DFT results

MACE-MPA-0 (machine-learned potential) run on Ti2HfIr2CoAl2 (P-4m2) finished: volume = 15.2 Å³ per atom
r²SCAN run on Hf4Fe4Ir2Rh2AlIn3 (Fmm2) finished: volume = 15.5 Å³ per atom
r²SCAN run on AlIrY (P-62m) finished: volume = 19.1 Å³ per atom
HSE06 run on InGaMgSe2STe (P1) finished: volume = 28.0 Å³ per atom
GGA-PBEsol run on Fe3Ge (Pm-3m), +2% (001) biaxial strain finished: volume = 11.6 Å³ per atom; vs observed: unstrained Fe3Ge (P63/mmc): volume = 12.21 Å³/atom (diffraction)
HSE06 run on SnCs2Cl2At2 (I4/mmm) finished: volume = 45.1 Å³ per atom
r²SCAN run on Sn2HgCa4 (R-3m) finished: volume = 31.4 Å³ per atom
PET-OMat-S (machine-learned potential) run on CrLi3H6 (C2/m) finished: volume = 8.3 Å³ per atom